fcc Y [Fm-3m] by PET-OMAD-S (machine-learned potential) → cell volume per atom 30.8 Å^3/atom; vs expt.: Y (P63/mmc): volume 33.01 Å³/atom (diffraction)
Ti3InN [Pm-3m] by PET-OMAD-S (machine-learned potential) → cell volume per atom 14.3 Å^3/atom
Al<sub>3</sub>NiRu<sub>2</sub> [P-3m1, #164] by r2SCAN meta-GGA → cell volume per atom 12.7 Å^3/atom
RhHfBaP<sub>2</sub> [F222, #22] by HSE06 hybrid DFT → cell volume per atom 21.9 Å^3/atom
Cd<sub>3</sub>Zn<sub>3</sub>Se<sub>2</sub>Te<sub>4</sub> [P3m1, #156] by r2SCAN meta-GGA → cell volume per atom 29.8 Å^3/atom
BeHgGeTe4 [I-4] by r2SCAN meta-GGA → cell volume per atom 30.6 Å^3/atom
Pb<sub>6</sub>S<sub>5</sub>Se [C2/m, #12] by SevenNet-l3i5 (machine-learned potential) → cell volume per atom 27.6 Å^3/atom
Al<sub>2</sub>AgNaS<sub>4</sub> [I-4, #82] by N12 → cell volume per atom 21.3 Å^3/atom
AuKP<sub>2</sub> [Cm, #8] by AM05 → cell volume per atom 26.3 Å^3/atom
Pd<sub>2</sub>SrGe<sub>2</sub> [I4/mmm, #139] by DFT (PBEsol) → cell volume per atom 19.4 Å^3/atom
Ga<sub>2</sub>FeMn [P4/mmm, #123] by r2SCAN meta-GGA (remark: doubtful) → cell volume per atom 13.5 Å^3/atom
Zn<sub>3</sub>Ta [P-6m2, #187] by MACE-MPA-0 (machine-learned potential) → cell volume per atom 15.8 Å^3/atom
CdZnSeTe [P3m1] by r2SCAN meta-GGA → cell volume per atom 28.7 Å^3/atom
Ga<sub>2</sub>Pt<sub>2</sub>ScLa [P-3m1, #164] by r2SCAN meta-GGA → cell volume per atom 19.9 Å^3/atom
Pb<sub>4</sub>S<sub>2</sub>SeTe [P4mm, #99], +1.5% axial strain in the [100] direction by PET-OMAD-S (machine-learned potential) → cell volume per atom 28.7 Å^3/atom
Ga<sub>2</sub>In<sub>3</sub>B<sub>2</sub>P<sub>7</sub> [R3m, #160] by PET-OMat-S (machine-learned potential) → cell volume per atom 20.4 Å^3/atom
ordered Ba<sub>0.5</sub>Sr<sub>0.5</sub>F [R-3m, #166], (0001) plane strained biaxially by -1.5% by r2SCAN+SOC → cell volume per atom 27.9 Å^3/atom
Sc<sub>2</sub>BaO<sub>2</sub> [I4/mmm, #139] by BLYP → cell volume per atom 25.0 Å^3/atom
chalcopyrite CdSiAs2 [I-42d], +2% biaxial strain in the (100) plane by DFT (PBEsol) → cell volume per atom 24.1 Å^3/atom
Na<sub>2</sub>CsH<sub>2</sub>F [Immm, #71] by r2SCAN+D3(BJ) → cell volume per atom 18.1 Å^3/atom
CoPt8 [I4/mmm] by DFT (PBEsol) → cell volume per atom 14.6 Å^3/atom
RuPd<sub>2</sub>Sc<sub>3</sub> [P4/mmm, #123] by MACE-MPA-0 (machine-learned potential) → cell volume per atom 17.6 Å^3/atom
CdMgLi<sub>2</sub>N<sub>2</sub> [R3m, #160] by DFT (PBEsol) → cell volume per atom 11.3 Å^3/atom
Co<sub>3</sub>VSe<sub>4</sub> [P-43m, #215] by PET-OMat-S (machine-learned potential) → cell volume per atom 19.8 Å^3/atom
Ag<sub>5</sub>Ba [P6/mmm, #191] by HSEsol+SOC → cell volume per atom 22.1 Å^3/atom; vs expt.: volume 22.42 Å³/atom (diffraction)
MoWNbC<sub>3</sub> [Amm2, #38] by PET-MAD-S 1.6 (machine-learned potential) → cell volume per atom 10.9 Å^3/atom
RbKH2 [R3m] by SevenNet-0 (machine-learned potential) → cell volume per atom 26.0 Å^3/atom
zirconium disulfide [R-3m, #166], (0001) plane strained biaxially by +0.5% by PET-OMAD-S+D3(BJ) (machine-learned potential) → cell volume per atom 20.7 Å^3/atom
Heusler ScCu2In [Fm-3m] by HSE06 hybrid DFT → cell volume per atom 16.4 Å^3/atom; vs expt.: volume 16.09 Å³/atom (diffraction)
PdRaI<sub>6</sub> [R-3m, #166] by DFT (PBEsol) → cell volume per atom 37.1 Å^3/atom
Al<sub>3</sub>Pd<sub>2</sub>Y [P6/mmm, #191], (10-10) plane strained biaxially by +3% by HISS → cell volume per atom 18.1 Å^3/atom
ordered Sn<sub>0.5</sub>Ge<sub>3.5</sub>C [I-4m2, #119] by DFT (PBEsol) → cell volume per atom 19.0 Å^3/atom